Within TM, orthorhombic KPSSe$_{2}$ in Immm is found to have a calculated E$_{g}$ (direct) of 1.153 eV.

trigonal Ta$_{2}$NbV$_{2}$N$_{5}$ in P3m1 was studied in DFT (PBEsol), where its electronic density of states near the Fermi level (within about 0.2 eV) equals 0.108 states/eV per atom, its arithmetic mean of the Voigt and Reuss shear moduli equals 247.4 GPa, its Young's modulus (Voigt–Reuss–Hill average) equals 600.0 GPa, its second-order elastic constant C$_{11}$ equals 635.8 GPa, its second-order elastic constant C$_{12}$ equals 203.2 GPa and its second-order elastic constant C$_{13}$ equals 149.9 GPa.

monoclinic CsRbThBaS$_{4}$ in P2/m was studied in mBEEF (remark: doubtful), where its hole conductivity effective mass (directional harmonic mean) equals 1.058 m_0.

cubic VMn$_{3}$ in Pm-3m was studied in WC, where its V/N equals 11.1 Å^3/atom.

Within HSE06 hybrid DFT, orthorhombic Mo$_{3}$Ge$_{2}$Si$_{4}$ in C222 is found to have a formation energy per atom of -0.37 eV atom⁻¹.

tetragonal Sr$_{2}$Ag in I4/mmm (on the lattice of Ba2Ag) was studied in r2SCAN meta-GGA, where its basal-plane ρ$_{e}$-ph at 300 K equals 32.43 μΩ·cm, its ρ$_{ph}$(300 K) along c equals 25.94 μΩ·cm, its electron-phonon coupling strength λ equals 0.500 and its average distance an electron travels between collisions at 300 K equals 6.886 nm.

Mg4HgSTe4 in R3m was studied in TPSS (remark: doubtful: it includes the strain energy of another functional's geometry), where its formation energy per atom equals -0.83 eV atom⁻¹.

rhombohedral Ba$_{3}$SiS$_{4}$O in R3m was studied in DFT-LDA, where its formation energy per atom equals -2.18 eV atom⁻¹.

Within PET-MAD-S 1.6 (machine-learned potential), CsZnI3 in Cmc21 (at 6 GPa) is found to have a V/N of 33.4 Å^3/atom.

hexagonal BaPdSn in P6$_{3}$/mmc was studied in MACE-MPA-0 (machine-learned potential), where its second-order elastic constant C$_{44}$ equals 14.24 GPa and its ν (Hill average) equals 0.420.

Within DFT (PBEsol), rhombohedral MgIn$_{2}$HfO$_{6}$ in R3 (remark: doubtful) is found to have a hole conductivity effective mass (directional harmonic mean) of 2.682 m_0.

trigonal BaTiP$_{2}$O$_{8}$ in P-3m1 was studied in DFT (PBEsol) (remark: doubtful), where its hole conductivity effective mass (directional harmonic mean) equals 2.836 m_0.

Within PET-OMat-S (machine-learned potential), tetragonal ScPt$_{6}$In in P4/mmm is found to have a second-order elastic constant C$_{44}$ of 82.28 GPa, a ν (Hill average) of 0.348, a polycrystalline longitudinal elastic wave velocity v$_{l}$ of 4.024 km/s, a transverse wave speed c$_{T}$ in a polycrystalline solid of 1.944 km/s and a Debye temperature from elastic constants of 256.3 K.

triclinic CdInGaTe$_{2}$S$_{2}$ in P1 was studied in AM05 (remark: doubtful: it includes the strain energy of another functional's geometry), where its formation energy per atom equals -0.45 eV atom⁻¹.

triclinic InPSSe$_{3}$ in P1 was studied in DFT (PBEsol) (remark: without LO-TO splitting), where its ω$_{max}$(Γ) equals 507 cm⁻¹.

Within PET-MAD-S 1.6+D3(BJ) (machine-learned potential), monoclinic AuCuGa$_{2}$TeSe$_{3}$ in Cm is found to have a formation energy per atom of -0.39 eV atom⁻¹.

Within DFT (PBEsol), monoclinic Nb$_{2}$V$_{2}$CN$_{3}$ in Pm is found to have a wavenumber of the lowest-lying optical phonon at the Brillouin zone centre (negative if imaginary) of 109.4 cm⁻¹.

delta-tungsten mononitride in P-6m2 was studied in DFT (PBEsol) (remark: without LO-TO splitting), where its ω$_{max}$(Γ) equals 481 cm⁻¹.

rhombohedral BaBiO3 in R-3 (+1.6% uniaxial strain along [0001]) was studied in PET-OMat-S (machine-learned potential) (remark: without LO-TO splitting), where its ω$_{max}$(Γ) equals 456 cm⁻¹. As measured, unstrained BaBiO3 (monoclinic distorted perovskite, C2/m) has a highest zone-centre phonon of 570 cm⁻¹ (Raman scattering).

trigonal MgPb$_{3}$Sn$_{2}$Te$_{6}$ in P3m1 was studied in HSE06 hybrid DFT, where its calculated E$_{g}$ (direct) equals 0.755 eV and its hole conductivity effective mass (directional harmonic mean) equals 0.108 m_0.

Within SCAN+rVV10, orthorhombic Ta$_{6}$AgAu$_{3}$ in Amm2 (remark: doubtful: it includes the strain energy of another functional's geometry) is found to have a formation energy per atom of -0.16 eV atom⁻¹.

Within HSE06 hybrid DFT, orthorhombic Cs$_{3}$Li$_{2}$Br$_{5}$ in Imm2 is found to have a calculated E$_{g}$ (direct) of 5.350 eV.

Within r2SCAN meta-GGA, monoclinic Fe$_{9}$Ge in C2/m is found to have an electronic density of states near the Fermi level (within about 0.2 eV) of 0.475 states/eV per atom, a near-E$_{F}$ spin polarization of -24.01 % and a maximum atom-resolved spin moment of 2.728 Bohr magnetons.

tetragonal TaAu$_{3}$ in P4/mmm was studied in PBEsol+SOC, where its V/N equals 16.9 Å^3/atom.

orthorhombic Ta$_{3}$Ir$_{6}$Cu$_{2}$Au in Immm was studied in r2SCAN meta-GGA, where its electronic density of states near the Fermi level (within about 0.4 eV) equals 0.528 states/eV per atom, its highest phonon frequency at q = 0 for the cell used in the calculation equals 201.2 cm⁻¹ and its ΔH$_{mix}$ relative to TaIr$_{2}$Cu (I4/mmm) and TaIr$_{2}$Au (I4/mmm) equals 1.440 meV/atom.

orthorhombic Y$_{2}$ScRh$_{3}$Ni$_{3}$In$_{3}$ in Imm2 (+1% biaxial strain in the (010) plane) was studied in DFT (PBEsol) (remark: without LO-TO splitting), where its ω$_{max}$(Γ) equals 231 cm⁻¹.

tetragonal BaZnSnSi$_{2}$ in I-4m2 (on the lattice of BaZnAlSi2) was studied in r²SCAN+SOC, where its electronic density of states near the Fermi level (within about 0.2 eV) equals 0.471 states/eV per atom.

Within MACE-MPA-0 (machine-learned potential), rhombohedral CaBi$_{2}$SnO$_{6}$ in R3 is found to have a bulk modulus of 77 GPa.

Within HSE06 hybrid DFT, tetragonal WAg$_{2}$Cu in P4/mmm is found to have a calculated band-gap energy of 0.00 eV.

Sr2SiO4 in I4/mmm was studied in RS-DDH, where its calculated band-gap energy equals 6.59 eV.

Within r2SCAN meta-GGA, orthorhombic Li$_{2}$PbSe$_{3}$ in Imm2 is found to have an average electron effective mass of 0.33 m_0.

Within Stillinger-Weber (force field), CdHg2Zn2S5 in I-4m2 is found to have a second-order elastic constant C$_{44}$ of 22.61 GPa, a ν (Hill average) of 0.346, a polycrystalline longitudinal elastic wave velocity v$_{l}$ of 4.261 km/s, a transverse wave speed c$_{T}$ in a polycrystalline solid of 2.066 km/s and a Debye temperature from elastic constants of 243.8 K.